Calculated properties

According to DFT-PBEsol, PbGe (F-43m, cubic) has a volumetric mass density of 7.397 g/cm^3, a mean NN distance of 2.732 angstrom, a cell length a of 6.310 angstrom and a shortest interatomic distance involving Pb of 2.732 angstrom. Experiment gives CoO (Fm-3m) a density of 6.46 g/cm³. At the DFT-PBEsol level, CoO (R-3m, rhombohedral) shows a volumetric mass density of 7.109 g/cm^3, a mean NN distance of 2.075 angstrom, a cell length a of 2.750 angstrom, a cell length c of 8.017 angstrom and a ⟨d_NN⟩ (Co site, 6-fold coordination) of 2.075 angstrom. At the DFT-r2SCAN level, MoBiLiO6 (Imma, orthorhombic) shows a volumetric mass density of 4.761 g/cm^3, a mean NN distance of 2.001 angstrom, a cell length a of 7.356 angstrom, a b-axis length of 7.385 angstrom, a cell length c of 10.47 angstrom and a ⟨d_NN⟩ (Mo site, 6-fold coordination) of 1.897 angstrom. At the DFT-PBEsol level, GaPbNi4Mn2 (R-3m, rhombohedral) shows a volumetric mass density of 10.02 g/cm^3, a mean NN distance of 2.441 angstrom, a cell length a of 4.130 angstrom, a cell length c of 20.93 angstrom and a ⟨d_NN⟩ (Pb site, 14-fold coordination) of 2.801 angstrom. According to DFT-PBE, SnIn2ZnO6 (R-3, rhombohedral) has a volumetric mass density of 6.541 g/cm^3, a mean NN distance of 2.114 angstrom, a cell length a of 5.503 angstrom, a cell length c of 14.80 angstrom and a ⟨d_NN⟩ (Sn site, 6-fold coordination) of 2.106 angstrom. According to DFT-PBEsol, SnInAg (P3m1, trigonal) has a volumetric mass density of 8.382 g/cm^3, a mean NN distance of 2.902 angstrom, a cell length a of 3.363 angstrom, a cell length c of 6.906 angstrom and a ⟨d_NN⟩ (Ag site, 6-fold coordination) of 2.907 angstrom. At the DFT-PBE level, TiSi4C5 (R3m, rhombohedral) shows a volumetric mass density of 3.315 g/cm^3, a mean NN distance of 1.909 angstrom, a cell length a of 3.140 angstrom, a cell length c of 38.77 angstrom and a ⟨d_NN⟩ (Ti site, 4-fold coordination) of 2.005 angstrom. According to DFT-r2SCAN, AuCa6SiN2 (Fm-3m, cubic) has a volumetric mass density of 3.711 g/cm^3, a mean NN distance of 2.597 angstrom, a cell length a of 9.595 angstrom and a ⟨d_NN⟩ (Au site, 12-fold coordination) of 3.392 angstrom. At the DFT-PBE level, In3CaNaP4 (P-43m, cubic) shows a volumetric mass density of 3.624 g/cm^3, a mean NN distance of 2.674 angstrom, a cell length a of 6.244 angstrom and a ⟨d_NN⟩ (Ca site, 4-fold coordination) of 2.758 angstrom. In experiments on LuHg (Pm-3m), a = 3.607 Å (diffraction). At the DFT-PBE level, CsCl-type LuHg (Pm-3m) shows a volumetric mass density of 12.85 g/cm^3, a mean NN distance of 3.159 angstrom, a cell length a of 3.648 angstrom and a ⟨d_NN⟩ (Hg site, 8-fold coordination) of 3.159 angstrom. At the PBE+D3(BJ) level, GaCuSeTe (P-6m2, hexagonal) shows a volumetric mass density of 5.755 g/cm^3, a mean NN distance of 2.468 angstrom, a cell length a of 4.056 angstrom, a cell length c of 13.76 angstrom and a ⟨d_NN⟩ (Cu site, 4-fold coordination) of 2.450 angstrom. Measurements on CuSe (P63/mmc) find a density of 5.99 g/cm³ (298 K). At the DFT-PBEsol level, CuSe (F-43m, cubic) shows a volumetric mass density of 5.990 g/cm^3, a mean NN distance of 2.341 angstrom, a cell length a of 5.406 angstrom and a shortest interatomic distance involving Cu of 2.341 angstrom. At the DFT-PBE level, Pt2GeSi (P21/m) shows a volumetric mass density of 12.66 g/cm^3, a mean NN distance of 2.457 angstrom, a cell length a of 5.728 angstrom, a b-axis length of 3.682 angstrom, a cell length c of 6.108 angstrom and an angle between the a and c axes of the conventional cell of 90.35 degrees. At the DFT-PBE level, NbTaK2O6 (Fm-3m, cubic) shows a volumetric mass density of 5.696 g/cm^3, a mean NN distance of 2.180 angstrom, a cell length a of 8.054 angstrom and a ⟨d_NN⟩ (K site, 3-fold coordination) of 2.848 angstrom. According to DFT-PBEsol, Pb2CaMoO6 (Fm-3m) has a volumetric mass density of 7.654 g/cm^3, a mean NN distance of 2.140 angstrom, a cell length a of 8.247 angstrom and a ⟨d_NN⟩ (Pb site, 12-fold coordination) of 2.920 angstrom. At the DFT-PBEsol level, PbSnSi (P3m1, trigonal) shows a volumetric mass density of 7.399 g/cm^3, a mean NN distance of 2.717 angstrom, a cell length a of 3.444 angstrom, a cell length c of 30.93 angstrom and a ⟨d_NN⟩ (Pb site, 4-fold coordination) of 3.305 angstrom.